trigonal titanium dibromide (space group P-3m1, no. 164) by optB86b-vdW => atomic volume 24.3 Å^3/atom
monoclinic lead chromate (space group P2_1/c, no. 14) by revPBE+D3 (remark: D3 may have made this false) => ΔEf -1.65 eV/atom; vs experimental value: formation enthalpy = -1.608 eV/atom (298.15 K)
filled skutterudite Ru4PrP12 by GGA-PBE => elastic stiffness coefficient c33 294 GPa, elastic stiffness coefficient c44 102 GPa, elastic stiffness coefficient c66 102 GPa
xenotime holmium phosphate by PBE+D3 => elastic stiffness coefficient c33 365 GPa, elastic stiffness coefficient c44 76.0 GPa, elastic stiffness coefficient c66 18.4 GPa
CrPdO2 delafossite by r2SCAN+rVV10 => ΔEf -1.73 eV/atom
rock-salt PbTe (space group Fm-3m) by r2SCAN+rVV10 => E_coh 3.29 eV/atom; vs experimental value: cohesive energy = 465 kJ/mol (heats of formation)
orthorhombic Au3Hf (space group Pmmn, no. 59) by vdW-DF3-opt2 => ΔEf -0.52 eV/atom
ZrSnS3 (space group Pnma) by r2SCAN0 (remark: the highest of several in any direction) => zone-centre longitudinal optic mode frequency 350 cm⁻¹
perovskite Ni3MgC by revPBE => ΔEf -0.12 eV/atom
α-MnMoO4 (space group C2/m) by RPBE => atomic volume 15.2 Å^3/atom; vs experimental value: volume = 14.23 Å³/atom (diffraction)
calcium metagermanate perovskite (space group Pnma, no. 62) by r²SCAN => unit-cell parameter a 5.285 angstrom, cell length b 7.449 angstrom, c lattice constant 5.261 angstrom; vs experimental value: a = 5.269, b = 7.445, c = 5.261 Å (diffraction, on the paper's own axes)
H-phase Ti2CS by GGA-PBE => atomic volume 12.5 Å^3/atom; vs experimental value: volume = 12.49 Å³/atom (diffraction)